{"formula": "tetragonal TiAlN (titanium aluminum nitride)", "sg": "I-4m2", "xc": "PET-OMAD-S (machine-learned potential)", "C44 [GPa]": 84.52, "Poisson's ratio νH in the Hill approximation": 0.335, "longitudinal sound velocity vl (polycrystalline) [km/s]": 7.760, "polycrystalline shear wave velocity [km/s]": 3.869, "Debye temperature (elastic) [K]": 570.6}
{"formula": "Tl", "sg": "Im-3m", "xc": "PBEsol", "C44 [GPa]": 13.14, "Poisson's ratio νH in the Hill approximation": 0.402, "longitudinal sound velocity vl (polycrystalline) [km/s]": 1.980, "polycrystalline shear wave velocity [km/s]": 0.800, "Debye temperature (elastic) [K]": 88.26, "experimental value": "C44 = 12 GPa (at 523 K, by inelastic neutron scattering); Tl (P63/mmc): transverse speed of sound = 480 m/s, or 0.48 km/s, Debye temperature = 94 K (295 K); Tl (hcp, P63/mmc): Poisson's ratio = 0.454, longitudinal speed of sound = 1630 m/s"}